- Li8BC7 (C2/m), far pair: LDA (remark: doubtful: it includes the strain energy of another functional's geometry) E_int of the pair (< 0 for attraction) -0.013 eV
- KBiF6 (No. 206), Cs substitutional on K, substitution level 1/4: PBE0@PBE (remark: doubtful) calculated largest spacing between adjacent energy levels near the Fermi level 5.800 eV
- Ga2SeS (C2/m), sheet, 1 layer: r2SCAN+D3(BJ) mean distance to the closest neighbouring atom 2.366 Å, vertical distance between the top and bottom atoms 4.823 Å, a-axis lattice constant 3.674 Å, cell length b 6.355 Å
- ordered AlP0.5As0.5 (No. 160): PBE enthalpy of formation -0.6 eV per atom
- (010) Li2ZnGeO4 surface (No. 12), 4.4 Å thick film: HSE06@PBE calculated energy gap 3.4 eV
- alpha-Pt2Si, Sb substitutional on Si, substitution level 1/8: PBEsol substitutional energy 2.1 eV
- C15 HfW2 (Fd-3m), Y substituting for Hf, 1 in 8: PBE (remark: doubtful: it includes the strain energy of another functional's geometry) substitutional energy 1.2 eV
- (11-20) hexagonal diamond Si surface, 5.7-Å-thick slab passivated with hydrogen: HSE06 calculated minimum direct band gap 3.112 eV [measured: bulk Si (Fd-3m): smallest direct gap = 3.5 eV (298 K, at zone centre)]
- (001) PdSn4 surface (No. 68), 9.6 Å thick film: PBEsol mean distance to the closest neighbouring atom 2.691 Å, minimum atomic pair distance r_min 2.658 Å
- CuAuSn (I4/mmm), (001) surface, 19.4 Å film: WC calculated energy gap 0.0 eV
- Li2CdSiO4 (Pmm2): PBEsol atomic volume 9 Å^3/atom [measured: Li2CdSiO4 (Pnma): volume = 11.11 Å³/atom (diffraction)]
- MoH (No. 131), F substitutional on H, 6.25% F doping: PBE mean density of states in a window of roughly ±0.4 eV centred on E_F 0.582 states/eV per atom
- (100) CsGaS2-mC16 surface (No. 15), 10.7 Å thick film: PBE E_vac − E_CBM 2.5 eV
- (010) InSb surface (No. 59), 14.6 Å thick film: LDA specific surface energy 0.5 J m⁻²
- Au2Ge2Te5 (No. 164): PET-OMAD-S (machine-learned potential) (remark: doubtful: the cell is unstable against strain in DFT) Hill shear modulus 23.14 GPa, E_VRH 62.45 GPa, stiffness matrix element C11 102.3 GPa, stiffness matrix element C12 50.31 GPa, stiffness matrix element C13 57.67 GPa, stiffness matrix element C33 86.47 GPa
- FeB-type HfSi, neutral Si-on-Hf antisite, 32-atom simulation cell: PBEsol mean density of states in a window of roughly ±0.4 eV centred on E_F 0.350 states/eV per atom
- (11-20) InGaZnO4 surface (No. 160), 6.6 Å thick film: LDA calculated energy gap 1.6 eV [measured: bulk InGaZnO4 (R-3m): band gap = 3.5 eV (single crystal)]
- ThS3 (P21/m): LDA (remark: doubtful) m_e* 0.68 m_0
- GaAlWO6 (P-421m), (100) surface, 4.6 Å film: PBE0@PBE calculated energy gap 5.1 eV
- TiRuO4 (No. 65), In substitutional on Ti, substitution level 1/4: PBE (remark: doubtful) a-axis lattice constant 6.567 Å, cell length b 6.673 Å, unit-cell parameter c 3.048 Å, mean distance between the dopant and its 6 nearest neighbours 2.158 Å, ΔV_atom/V_atom 3.151 %
- (100) orthorhombic Bi2Se3 surface, 11.7 Å thick film: PBE+D3(BJ) (remark: doubtful: it includes the strain energy of another functional's geometry) specific surface energy 0.3 J m⁻²
- TiTaCN (No. 160), neutral C self-interstitial, 28-atom simulation cell, with respect to the elemental phases: r²SCAN defect formation energy 5.2 eV
- (111) PdTe2 surface (No. 205), 7.6 Å thick film: HSE06 calculated energy gap 0.0 eV [measured: bulk PdTe2 (P-3m1): band gap = 0 eV (a metal, no gap)]
- Al5P3N2 (R3m), (11-20) surface, 7.2 Å film: HSE06 E_vac − E_CBM 3.6 eV
- V2AlC MAX phase (No. 194): PBEsol mean density of states in a window of roughly ±0.2 eV centred on E_F 0.547 states/eV per atom
- TaW2MoS8 (No. 156), neutral S-on-W antisite (site 2 of 2), 36-atom simulation cell: optB88-vdW mean density of states in a window of roughly ±0.4 eV centred on E_F 0.239 states/eV per atom
- cattierite (CoS2), (001) face, 5.4 Å thick film: PBEsol specific surface energy 0.6 J m⁻²
- CsKSe3 (No. 36): PET-MAD-S 1.6 (machine-learned potential) Hill shear modulus 9.01 GPa, E_VRH 22.56 GPa, largest normal-mode wavenumber at the simulation cell's Brillouin-zone center 257.3 cm⁻¹, mixing energy relative to Cs2Se3 and K2Se3 in the Cmc21 structure 0.582 meV atom⁻¹, polycrystalline Poisson's ratio ν (Hill average) 0.252, polycrystalline longitudinal elastic wave velocity v_l 2.643 km/s
- (110) PdZnAl surface (No. 216), 10.4 Å thick film: MACE-MPA-0 (machine-learned potential) specific surface energy 0.9 J m⁻²
- TaW3Ge4Si4 (No. 8): r²SCAN average bond length from W to its 10 closest atoms 2.671 Å, average bond length from Ta to its 10 closest atoms 2.704 Å
- (11-20) ordered Cd0.5Zn0.5S0.5Se0.5 surface (No. 156), 6.1 Å thick film: PBE (remark: doubtful: it includes the strain energy of another functional's geometry) specific surface energy 0.3 J m⁻²
- SnSSe (No. 6), two-dimensional (2D) nanosheet, 1L: PBE+D3(BJ) mean distance to the closest neighbouring atom 2.631 Å, vertical distance between the top and bottom atoms 3.261 Å, a-axis lattice constant 3.742 Å, cell length b 6.464 Å